DFT results

formula & symmetry & expt. & functional & mean atomic volume [Å^3/atom] \\
\hline
Hg3(SCN)2 & C2/m & - & r2SCAN+D4 & 21.9 \\
Sr(ClO₂)₂ & C2/m & Sr(ClO2)2 (Ccce): volume 16.28 Å³/atom (293 K, diffraction) & r2SCAN+rVV10 & 14.9 \\
RhSiP & Pmn2₁ & - & r2SCAN & 15.0 \\
Ta2WRe & Fm-3m & - & r2SCAN & 16.5 \\
CaCdSn2O6 & R3 & - & HSE06 & 12.5 \\
Mg₄As₂S & Fd-3m & - & r2SCAN+rVV10 & 23.4 \\
Pt₂SbTe & R3m & - & r2SCAN+rVV10 & 22.4 \\
Ni8Bi8SI2 & Pmmn & - & r2SCAN+rVV10 & 23.9 \\
TiBeSi & P6₃/mmc & - & r2SCAN & 12.6 \\
NaPtB & Pbam & - & r2SCAN & 15.2 \\
Pt₂Al₂Si & P-3m1 & - & rev-vdW-DF2 & 15.9 \\
Te₂O₃F₂ & Pmn2₁ & - & r2SCAN+D4 & 17.4 \\
Ba2NiSe & Cmcm & - & r2SCAN & 34.7 \\
CaO & P6₃/mmc & CaO (Fm-3m): volume 13.95 Å³/atom (298 K, diffraction) & r2SCAN & 13.7 \\
NpB₆ & Pm-3m & - & r2SCAN & 9.9 \\
K₆SrO₄ & P-43m & - & r2SCAN & 23.8 \\